Sn₆Mn₆Sc (space group P6/mmm), (101̄1)-layered antiferromagnetic order / DFT-r2SCAN (remark: doubtful: it includes the strain energy of another functional's geometry) / E − E_FM (FM-initialized reference): 84.22 meV per Mn atom
SnSi₂Ge₃ (space group I4̄m2), (001) in-plane biaxial strain of +1.5%, no out-of-plane cell relaxation / DFT-PBEsol (remark: doubtful: the gap is so narrow that the bands may be crossed or inverted) / calculated bandgap: 0.1 eV
Ti₅NbC₂N₂ (space group C2) / GFN1-xTB (tight binding) / incompressibility: 213 GPa
Mo3AlC2 (space group P63/mmc) / BLYP / calculated bandgap: 0.0 eV
Cd2BiCl (space group R3m) / DFT-PBE (remark: doubtful) / mean magnitude of the group velocity on the Fermi surface: 3.409 10⁵ m/s
YGdBr₆, nanosheet / DFT (LDA) / highest spin moment of any atom: 6.902 μB
ZnTe (zinc telluride) / HSE06@PBE / calculated min. direct gap: 2.202 eV; vs experimental value: band gap 2.26 eV (bulk)
ordered ZnSe₀.₂₅Te₀.₇₅ (space group P3m1) / PET-OMAD-S (machine-learned potential) / ΔH_f: -0.4 eV per atom
K2InCoF6 (space group Fm-3m) / DFT-PBE / net magnetization: 0.2 Bohr magnetons per atom
GaP (gallium phosphide) (space group I4̄m2) / DFT-PBE / calculated bandgap: 0.0 eV; vs experimental value: GaP (F-43m): band gap 2.25 eV (p-type)
ZrSe (space group P63/mmc) / DFT (LDA) / lowest zone-center optical phonon frequency (negative if imaginary): 173.3 cm⁻¹
PdCo₃Ge₄ (space group Pm) / PET-OMat-S (machine-learned potential) / polycrystalline shear modulus in the Voigt-Reuss-Hill approximation: 57.25 GPa / VRH Young's modulus: 151.7 GPa / Voigt-Reuss-Hill Poisson ratio ν_VRH: 0.325 / isotropic aggregate V_P: 5.114 km/s / transverse acoustic velocity v_T in polycrystalline form: 2.603 km/s / Θ_D (elastic): 359.5 K
Fe₆B₂Sn₅ (space group Amm2) / DFT-PBE / ΔH_f: 0.0 eV per atom
ordered Cd₀.₇₅Zn₀.₂₅O (space group P1̄), Cm ordering / DFT-PBE / unit-cell edge length a: 3.288 Å / b-axis lattice constant: 5.714 Å / c-axis length: 5.728 Å / calculated density: 7.637 g/cm³ / avg. NN distance r_NN: 2.269 Å
NbW2Si6 (space group C222), +3% uniaxial strain along [100] / DFT-PBEsol / longest Si–neighbour distance in the first coordination sphere: 2.799 Å / mean transverse normal strain: -0.486 %
Ga4PAsSb2 (space group Cm) / DFT-PBE (remark: without LO-TO splitting) / highest optical phonon frequency at Γ: 324 cm⁻¹
L10 PtFe (space group P4/mmm), at 1.5 GPa / DFT-PBEsol / electronic density of states near the Fermi level (within about 0.4 eV): 1.143 states/eV per atom / highest spin moment of any atom: 2.893 μB; vs experimental value: PtFe (P4/mmm): ordered moment 2.8 μB (for Fe, by neutron diffraction, on a bulk sample)
AlCaLiP₂ (space group Pmmm), (001) biaxial strain, ε = -0.75% / DFT (LDA) (remark: doubtful: it relaxed to a cell whose proportions differ from the given one's by over 8%) / mean atomic volume: 22 Å³/atom
SnSeTe, sheet, +1.2% biaxial strain in its plane / DFT-r2SCAN / E_strained − E_unstrained: 2.243 meV per atom / average in-plane stress (tensile positive): 0.830 N/m
PI₃ (phosphorus triiodide) (space group R3̄), P = 8 GPa / DFT (LDA) / average electron effective mass: 0.25 mₑ
SnSi7C8 (space group Pm), +1.5% biaxial strain in the (001) plane, other dimensions held / HSE06@PBE / calculated min. direct gap: 2.601 eV
SnSi₄CGe₄ (space group R3m), P = 3 GPa / vdW-DF2 / electronic density of states near the Fermi level (within about 0.2 eV): 0.060 states/eV per atom
Ti₃WCN₃ (space group P3m1), +1% strain applied along the [112̄0] axis / DFT-PBE / mean atomic volume: 10 Å³/atom
In₂AgNi (space group C2/m) / PET-OMat-S (machine-learned potential) / mean atomic volume: 20 Å³/atom